Calculated properties

ZnFr2Te2 (#72) | HSE06 | computed band gap Eg: 2.48 eV
AuNaC2 (#123) | PBEsol | ΔEf: 0.32 eV/atom
BaSiN2 (#122), (110)-plane biaxial strain: +0.8% | PBEsol | atomic volume: 14.3 Å³ per atom [expt.: unstrained BaSiN2 (Cmce): volume = 15.09 Å³/atom (150 K, diffraction)]
Cu4ScMg (#216), -1% uniaxial strain parallel to [111] | SevenNet-l3i5 (machine-learned potential) | elastic strain energy: 0.543 meV atom⁻¹ | uniaxial stress (tension positive): -1.186 GPa
Lu3LaS4F4 (#44) | r2SCAN | atomic volume: 16.9 Å³ per atom
ZrAu2Ga (Fm-3m) | HSE06 | B0: 141 GPa
SnCs2Cl2I2 (#139) | PBEsol (remark: without LO-TO splitting) | top zone-centre optical mode: 111 cm⁻¹
ordered WSe1.25Te0.75 (#156), +2% uniaxial strain parallel to [1-100] | r2SCAN+rVV10 (remark: without LO-TO splitting) | top zone-centre optical mode: 297 cm⁻¹
TlCs2PO4 (#44) | DD-r2SCANH | computed direct band gap: 6.729 eV
CdScCsF6 (#149) | HSE06 | ΔEf: -3.30 eV/atom
Al2C (#194) | LAK | computed direct band gap: 1.006 eV
α-calcium metal, +1.5% uniaxial strain parallel to [111] | r2SCAN | ρ(300 K): 5.9 μΩ cm [expt.: unstrained Ca (fcc, Fm-3m): resistivity = 3.4 μΩ cm (293 K)]